- HgCr2S4 (space group Fd-3m): revPBE+D3 (remark: D3 may have made this false; the same as without the splitting, since it is a metal in revPBE+D3) highest phonon at Γ with LO-TO splitting 386 cm⁻¹
- defect chalcopyrite CdIn2Te4: vdW-DF3-opt2 computed band gap 0.7 eV; vs experimental value: band gap 1.2 eV (295 K, photocurrent spectroscopy)
- Ag7AsS6 (space group P213, No. 198): rev-vdW-DF2 formation energy -0.1 eV per atom; vs experimental value: formation enthalpy -201.9 kJ/mol (powder, 298 K, EMF with solid electrolyte)
- calomel (HgCl): r²SCAN+D3 (remark: the highest of several in any direction) LO phonon at Γ 279 cm⁻¹